First-principles data

orthorhombic Ba4AsCl5 in Immm | DD-r2SCANH | computed band gap: 3.4 eV
zincblende magnesium selenide in F-43m, +2.4% isotropic strain within the (111) plane | r2SCAN+D3(BJ) (remark: without LO-TO splitting) | highest zone-center phonon frequency: 269 cm-1
tetragonal TiAuIn2 in P4/mmm | SevenNet-0 (machine-learned potential) | bulk modulus: 91 GPa
hexagonal Mg3Y3PtSi2 in P-62m | HSE12s | density of states within about 0.2 eV of the Fermi level: 0.268 states/eV per atom
hexagonal ordered SrAgP0.5As0.5 in P-6m2 | r2SCAN | density: 5.699 g/cm³ | mean distance to the nearest neighbour: 2.823 Å | lattice constant a: 4.474 Å | lattice constant c: 8.349 Å | mean distance from the Ag site to its 3 nearest neighbours: 2.583 Å
tetragonal tantalum arsenide (TaAs) in I41md, +0.5% uniaxial deformation along [001] | SOGGA11 (remark: without LO-TO splitting) | highest zone-center phonon frequency: 242 cm-1; vs measured: TaAs (I41md): highest zone-centre phonon = 261 cm⁻¹ (at room temperature, by polarised Raman scattering, on a single crystal)
orthorhombic ScZr3 in Pmm2 | PBEsol | volume: 23 Å³/atom
MgCd3Se2Te2 in Cmm2 | LDA | volume: 29 Å³/atom
MgZnO2 in R3m, at 2.5 GPa | r2SCAN | change in volume: -1.721 %
tetragonal SrMg2PtGa in I4mm | MS2 | density of states within about 0.2 eV of the Fermi level: 0.519 states/eV per atom
ZrTiSb2 in R-3m | r2SCAN | resistivity times mean free path, ρλ (in the basal plane): 13.99 10⁻¹⁶ Ω m² | resistivity times mean free path, ρλ (along c): 14.01 10⁻¹⁶ Ω m²
InGa6P7 in R3m | PET-OMAD-S (machine-learned potential) | formation energy: -0.4 eV/atom